Computed values

With DFT-HSE06, we obtain for SrAg6F8 in R-3, #148 (ε = +3% along [1-100], all other strain components zero) a calculated bandgap energy of 2.32 eV.

Calculations on CoNi2Al in R-3m, #166 with DFT-HSE06 yield a calculated bandgap energy of 0.00 eV.

With DFT-HSE06, we obtain for Al4P3N in R3m, #160 a calculated bandgap energy of 1.22 eV.

Calculations on CsKLiP in R3m with DFT-HSE06 yield a calculated bandgap energy of 0.28 eV.

With HSEsol, we obtain for MgNi in P4/mmm, #123 a calculated bandgap energy of 0.00 eV.

Calculations on HgAsP in P3m1, #156 with HSE06+D3(BJ) yield a calculated bandgap energy of 0.26 eV.

Calculations on Rb2K2SeS in Pmn21, #31 with DFT-HSE06 yield a calculated bandgap energy of 3.06 eV.

With r²SCAN+SOC, we obtain for Ti2Te in P63/mmc a calculated bandgap energy of 0.00 eV.

Calculations on ZnHgSe2 in P3m1, #156 with PBE0 yield a calculated bandgap energy of 1.22 eV.

Calculations on L12 Ag3In (uniaxial [111] strain of +0.5%) with AM05 yield a calculated bandgap energy of 0.00 eV.

Calculations on Mn2FeHf3Sb6 in P-31m, #162 with LAK yield a calculated bandgap energy of 0.00 eV.

Calculations on Co2MnNiB2 in Fmm2 with PBEsol+DMFT yield a calculated bandgap energy of 0.00 eV.

Calculations on BaCaS2 in R-3m, #166 with DFT-HSE06 yield a calculated bandgap energy of 3.06 eV.

With DFT-HSE06, we obtain for Ga2AlN3 in P3m1, #156 (uniaxial [0001] strain of +2%) a calculated bandgap energy of 3.45 eV. In the lab, Ga2AlN3 (alloy, P63mc) shows a band gap of 4.09 eV (film, photoluminescence peak).

Calculations on TiIr2Al in I4/mmm, #139 with HSEsol+SOC yield a calculated bandgap energy of 0.00 eV.

Calculations on BiSb3O8 in C2 (+1% biaxial strain in the (001) plane) with DFT-HSE06 yield a calculated bandgap energy of 3.69 eV.